{"formula": "tetragonal URu2Si2", "sg": "No. 139", "xc": "SCAN", "magnetization M [μB/atom]": 0.46}
{"formula": "ScRh3", "sg": "Pm-3m", "xc": "vdW-DF2", "magnetization M [μB/atom]": 0.00}
{"formula": "cubic TmPt3", "sg": "No. 221", "xc": "r2SCAN+D4", "remark": "4f moments left out", "magnetization M [μB/atom]": 0.00}
{"formula": "rhombohedral YFe3", "sg": "No. 166", "xc": "rev-vdW-DF2", "magnetization M [μB/atom]": 1.28, "experimental value": "saturation moment per atom 1.31 μB"}
{"formula": "tetragonal uranium diarsenide", "sg": "No. 129", "xc": "r2SCAN+D3", "remark": "in its own antiferromagnetic order", "magnetization M [μB/atom]": 0.00}
{"formula": "monazite cerium phosphate", "xc": "optB88-vdW", "magnetization M [μB/atom]": 0.17}
{"formula": "D022 vanadium trialuminide", "xc": "r2SCAN+D4", "magnetization M [μB/atom]": 0.00}
{"formula": "trigonal rubidium iron molybdate", "sg": "No. 164", "xc": "HSEsol", "remark": "in its own antiferromagnetic order", "magnetization M [μB/atom]": 0.00}
{"formula": "triclinic iron pyroborate", "sg": "No. 2", "xc": "revPBE", "remark": "in its own antiferromagnetic order", "magnetization M [μB/atom]": 0.00}
{"formula": "rock-salt manganese(II) oxide", "xc": "r2SCAN+rVV10", "remark": "in its own antiferromagnetic order", "magnetization M [μB/atom]": 0.00}
{"formula": "orthorhombic perovskite samarium orthoferrite", "xc": "optB88-vdW", "remark": "in its own antiferromagnetic order; 4f moments left out", "magnetization M [μB/atom]": 0.00, "experimental value": "saturation moment per atom 0.0082 μB (orthoferrite, in a saturating field, weak ferromagnetic moment of canted antiferromagnet)"}
{"formula": "half-Heusler TiCoSb", "sg": "F-43m", "xc": "MS2", "magnetization M [μB/atom]": 0.00}
{"formula": "T′-neodymium cuprate", "sg": "No. 139", "xc": "PBE+D3", "remark": "4f moments left out", "magnetization M [μB/atom]": 0.00}
{"formula": "EuMnO3", "sg": "Pnma", "xc": "PBE+D3", "magnetization M [μB/atom]": 0.62}
{"formula": "monoclinic iron phosphorus trisulfide", "sg": "No. 12", "xc": "revTPSS", "remark": "it relaxed far from the starting structure; in its own antiferromagnetic order", "magnetization M [μB/atom]": 0.00}
{"formula": "L12 uranium trialuminide", "xc": "BEEF-vdW", "remark": "in its own antiferromagnetic order", "magnetization M [μB/atom]": 0.00}
{"formula": "tetragonal CoGa3", "sg": "No. 136", "xc": "LAK", "magnetization M [μB/atom]": 0.25}
{"formula": "ferberite (iron tungstate)", "xc": "optB88-vdW", "remark": "in its own antiferromagnetic order", "magnetization M [μB/atom]": 0.00}
{"formula": "orthorhombic cobalt monophosphide", "xc": "BLYP", "magnetization M [μB/atom]": 0.00}
{"formula": "orthorhombic cesium tetrachlorocuprate", "sg": "No. 62", "xc": "DFT-PBE", "remark": "in its own antiferromagnetic order", "magnetization M [μB/atom]": 0.00, "experimental value": "Cs2CuCl4 (I4/mmm): saturation moment per atom 0.1457 μB (along c, 2 K, magnetometry)"}
{"formula": "α-manganese sulfate", "xc": "r2SCAN0", "remark": "in its own antiferromagnetic order", "magnetization M [μB/atom]": 0.00}
{"formula": "B19 TiPd", "sg": "Pmma", "xc": "DFT-HSE06", "remark": "in its own antiferromagnetic order", "magnetization M [μB/atom]": 0.00}
{"formula": "Heusler Pd2TiSn", "sg": "No. 225", "xc": "HSE06+D3", "magnetization M [μB/atom]": 0.00}
{"formula": "Ni3S2", "sg": "R32", "xc": "DFT-HSE06", "magnetization M [μB/atom]": 0.00}
{"formula": "cubic Ni2VGa", "sg": "No. 225", "xc": "revTPSS", "magnetization M [μB/atom]": 0.00}
{"formula": "tetragonal FeSb2O4", "sg": "No. 135", "xc": "rev-vdW-DF2", "remark": "in its own antiferromagnetic order", "magnetization M [μB/atom]": 0.00}
{"formula": "monoclinic chromium(III) chloride", "sg": "No. 12", "xc": "HSE06+D3", "remark": "D3 may have made this false", "magnetization M [μB/atom]": 0.75, "experimental value": "CrCl3 (rhombohedral low-temperature phase, R-3): saturation moment per atom 0.75 μB (in a saturating field, 2 K, magnetization)"}
{"formula": "Heusler Co2TiAl", "sg": "No. 225", "xc": "revPBE+D3", "magnetization M [μB/atom]": 0.25, "experimental value": "saturation moment per atom 0.185 μB (L2_1 Heusler)"}
{"formula": "orthorhombic Bi2Fe4O9", "sg": "No. 55", "xc": "BLYP", "remark": "in its own antiferromagnetic order", "magnetization M [μB/atom]": 0.00}
{"formula": "L21-Ni2TiAl", "xc": "revTPSS", "magnetization M [μB/atom]": 0.00}
{"formula": "C15 ZrV2", "sg": "No. 227", "xc": "PBE+D3", "magnetization M [μB/atom]": 0.00}
{"formula": "cementite (iron carbide)", "sg": "No. 62", "xc": "OFR2", "magnetization M [μB/atom]": 1.47, "experimental value": "saturation moment per atom 1.2 μB (cementite, 291 K, average per Fe atom at 18 C)"}